Calculated properties

PBE+rVV10L+U gives MnCdTe$_2$ in Cmmm a magnetic moment of 0.00 Bohr magnetons per atom.

DFT-PBE predicts that Re$_4$V$_9$As in P6$_3$/mmc has a magnetic moment of 0.00 Bohr magnetons per atom.

DFT-r2SCAN predicts that CrCuSr$_3$O$_6$ in C2/c has a magnetic moment of 0.00 Bohr magnetons per atom.

WC predicts that VHfSe$_4$ in Cmmm has a magnetic moment of 0.18 Bohr magnetons per atom.

DFT (LDA) predicts that V$_2$Te$_3$ in R$\bar{3}$ (biaxially strained by +2% in the (0001) plane) has a magnetic moment of 0.78 Bohr magnetons per atom.

PBE0 gives CdMnSe2 in Cm a magnetic moment of 0.00 Bohr magnetons per atom.

PBE0 predicts that NiPS3 in C2/m (+3% biaxial strain in the (001) plane) has a magnetic moment of 0.00 Bohr magnetons per atom.

DFT-r2SCAN predicts that FeZn$_2$Si in Fm$\bar{3}$m (remark: not the ground state) has a magnetic moment of 0.54 Bohr magnetons per atom.

DFT-HSE06 predicts that Ba2RuTaO6 in P4/mmm (+2% biaxial strain in the (001) plane) has a magnetic moment of 0.11 Bohr magnetons per atom.

WC gives CoNi2GeAl2 in P4mm (+2.4% uniaxial strain along [110]) a magnetic moment of 0.10 Bohr magnetons per atom.

DFT-PBEsol predicts that Ni$_5$Pt$_3$CoFe$_3$ in Pmm2 (+3% (001) biaxial strain, out-of-plane dimension fixed) has a magnetic moment of 1.24 Bohr magnetons per atom.

rev-vdW-DF2 gives ReMoS$_4$ in P$\bar{6}$m2 a magnetic moment of 0.05 Bohr magnetons per atom.

DFT-PBEsol gives VLiO$_2$ in P4/mmm (remark: not the ground state) a magnetic moment of 0.30 Bohr magnetons per atom.

DFT-r2SCAN predicts that VWSe$_2$Te$_2$ in P3m1 has a magnetic moment of 0.16 Bohr magnetons per atom.

SCAN gives L12 NiFe$_3$ in Pm$\bar{3}$m a magnetic moment of 2.16 Bohr magnetons per atom.

DFT-r2SCAN gives Ta4Cr2N3 in C2/m a magnetic moment of 0.39 Bohr magnetons per atom.

AM05 predicts that Fe$_3$Mo$_3$ZrSi$_6$ in Cmm2 (remark: not the ground state) has a magnetic moment of 0.48 Bohr magnetons per atom.

DFT-r2SCAN gives B2 PdMn in Pm-3m (remark: not the ground state) a magnetic moment of 2.27 Bohr magnetons per atom.

DFT-PBEsol predicts that VTiO$_4$ in I$\bar{4}$m2 (biaxially strained by -1.2% in the (110) plane) has a magnetic moment of 0.15 Bohr magnetons per atom.

DFT-HSE06 gives ilmenite-type SnMnO$_3$ in R$\bar{3}$ (biaxially strained by -3% in the (0001) plane) a magnetic moment of 0.00 Bohr magnetons per atom.

DFT-HSE06 gives Ga$_2$CoO$_4$ in Fd$\bar{3}$m (remark: not the ground state) a magnetic moment of 0.43 Bohr magnetons per atom.

DFT-r2SCAN predicts that L10 FePt in P4/mmm has a magnetic moment of 1.78 Bohr magnetons per atom. Experimentally, FePt (P4/mmm) has a net moment of 1.7 μB/atom.

DFT-PBEsol predicts that Al$_3$Cu$_3$Co in R3m (biaxially strained by -1.2% in the (0001) plane) has a magnetic moment of 0.07 Bohr magnetons per atom.

PBE+U predicts that VFe$_2$K$_5$O$_6$ in I$\bar{4}$2d has a magnetic moment of 0.43 Bohr magnetons per atom.